Calculated properties

Task: estimate the PBE0 result for α-cobaltous iodide in P-3m1.
Answer: a-axis length 4.061 angstrom and length of lattice vector c 7.424 angstrom
When it is measured, a = 3.96 Å.

Task: estimate the r²SCAN+D3 result for karrooite (magnesium dititanate) in Cmcm.
Answer: a-axis length 3.722 angstrom, cell length b 9.695 angstrom and length of lattice vector c 9.974 angstrom
Experimentally, MgTi2O5 (Cmcm) has a = 3.745, b = 9.749, c = 9.991 Å (powder XRD, on the paper's own axes).